vdW-DF run on η-Cu2In (space group P63/mmc) (remark: doubtful: it includes the strain energy of another functional's geometry) finished: formation enthalpy = 0.20 eV/atom; vs experiment: formation enthalpy -24 kJ/mol (η)
PBEsol run on Ga4PAs2Sb (space group Cm) finished: formation enthalpy = -0.25 eV/atom
rev-vdW-DF2 run on Sn2Si4C5Ge (space group P3m1), +2% biaxial strain in the (0001) plane, other dimensions held finished: average nearest-neighbor distance ⟨d_NN⟩ = 2.006 angstrom, minimum first-shell distance around Sn = 2.084 angstrom, distance from tin to the furthest atom in its first coordination sphere = 2.286 angstrom
PBE run on rock-salt NiO (remark: not the ground state; doubtful) finished: volume = 9.4 Å³ per atom; vs experiment: volume 9.08 Å³/atom (diffraction)
PBE+D3(BJ) run on tetragonal AsF4I (space group P4/nmm) finished: formation enthalpy = -1.39 eV/atom
LDA run on tetragonal ordered Sn1.5Ge0.5C (space group I-4m2) finished: formation enthalpy = 0.78 eV/atom
r2SCAN run on tetragonal SrAl2TiO6 (space group P4/mmm) finished: volume = 9.8 Å³ per atom
PBE run on trigonal MoReS2Se2 (space group P3m1) finished: theoretical energy band gap = 0.00 eV
MACE-MPA-0 (machine-learned potential) run on tetragonal ZrZn2Al (space group P4/mmm) finished: lowest q = 0 optical phonon frequency ν_opt (minus sign if imaginary) = 120.0 cm^-1
MACE-MPA-0 (machine-learned potential) run on tetragonal ScZnTlC2 (space group P-4m2) finished: lowest q = 0 optical phonon frequency ν_opt (minus sign if imaginary) = -58.97 cm^-1
LAK run on rhombohedral NaZn2BO3F2 (space group R-3c), at 5 GPa (remark: doubtful: it includes the strain energy of another functional's geometry) finished: enthalpy with the R32 phase taken as zero = -0.030 meV atom⁻¹
PBE run on GaAl3O6 (space group R32), R32 order with 50% unlike pairs finished: mass density = 4.518 g/cc, average nearest-neighbor distance ⟨d_NN⟩ = 1.893 angstrom, lattice parameter a = 4.870 angstrom, lattice parameter c = 26.49 angstrom
PBE run on orthorhombic TiTaW2 (space group Cmm2) finished: near-Fermi-level density of states (DOS, window half-width ≈ 0.2 eV) = 1.179 states/eV per atom, mean Fermi speed = 3.446 10⁵ m/s
PBE+SOC run on Ni2ZnGe (space group Fm-3m), at 1.5 GPa finished: near-Fermi-level density of states (DOS, window half-width ≈ 0.2 eV) = 0.464 states/eV per atom, mean Fermi speed = 6.490 10⁵ m/s
r2SCAN run on orthorhombic Li7Pb2 (space group Cmmm), +1.5% uniaxial strain along [100] finished: lattice parameter a = 10.19 angstrom, b-axis length = 13.86 angstrom, lattice parameter c = 4.740 angstrom, mass density = 4.594 g/cc, average nearest-neighbor distance ⟨d_NN⟩ = 2.783 angstrom, minimum first-shell distance around Li = 2.727 angstrom; vs experiment: unstrained Li7Pb2 (hexagonal, P321): density 4.53 g/cm³ (helium displacement densitometer)
PBEsol run on orthorhombic ordered Cd0.25Zn0.75Se (space group Amm2) finished: conduction-band effective mass = 0.08 mₑ
PBEsol run on monoclinic InGa2Al3N6 (space group Cm) finished: conduction-band effective mass = 0.24 mₑ
PBE run on monoclinic Hf2WPtSi4 (space group Pm) finished: mass density = 10.76 g/cc, average nearest-neighbor distance ⟨d_NN⟩ = 2.518 angstrom, lattice parameter a = 5.201 angstrom, b-axis length = 3.701 angstrom, lattice parameter c = 6.923 angstrom, angle β between the conventional lattice vectors a and c = 100.8 deg
PBE run on monoclinic HfGeSi4N8 (space group Pm) finished: harmonic mean of the directional hole effective masses = 1.197 mₑ
PBE run on trigonal YMoSe3 (space group P3m1), +2.4% biaxial strain in the (0001) plane finished: theoretical energy band gap = 0.00 eV
r2SCAN run on orthorhombic BaCa2Ti3O9 (space group Cmmm), at 1.5 GPa finished: theoretical energy band gap = 2.26 eV
PBE run on rhombohedral Pb2BiTaO6 (space group R-3), +1% uniaxial strain along [11-20] finished: strain energy = 0.435 meV atom⁻¹, axial stress under uniaxial loading (tensile positive) = 1.036 GPa
PBE0@PBE run on monoclinic B3As2Sb (space group Cm) finished: theoretical energy band gap = 2.10 eV
PBE0 run on trigonal GaYSb2 (space group P3m1) finished: theoretical minimum vertical band gap = 1.306 eV